1. fluorite CdF2 (No. 225): GW (G0W0@PBE) theoretical minimum direct band gap 6.162 eV; vs measured: smallest direct gap = 8.4 eV
2. rock-salt BaSe (Fm-3m), +2% biaxial strain in the (001) plane, other dimensions held: HSE06@PBE theoretical minimum direct band gap 3.007 eV; vs measured: unstrained BaSe (NaCl type, Fm-3m): smallest direct gap = 3.66 eV (single crystal, 2 K, direct gap at X point)
3. CuPt-ordered InGaP2 (No. 160): GGA-PBE theoretical minimum direct band gap 0.523 eV; vs measured: band gap = 1.85 eV (CuPt-ordered, 298 K, ordered alloy, smallest gap observed)
4. antifluorite Na2Se, biaxial ε∥ = +1%, (001) plane: GW (G0W0@PBE) theoretical minimum direct band gap 3.618 eV
5. zinc-blende GaAs, biaxial ε∥ = +2.4%, (001) plane: HSE03 theoretical minimum direct band gap 0.846 eV; vs measured: unstrained GaAs (cubic, F-43m): band gap = 1.35 eV
6. InAlPAs (No. 25), biaxial ε∥ = -0.5%, (001) plane: HSE06@PBE theoretical minimum direct band gap 1.840 eV
7. scheelite-type PbWO4 (I41/a): GGA-PBEsol theoretical minimum direct band gap 3.193 eV; vs measured: band gap = 3.9 eV (scheelite)
8. Zn2SSe (No. 115), biaxial ε∥ = +3%, (001) plane: GW (G0W0@PBE) theoretical minimum direct band gap 2.472 eV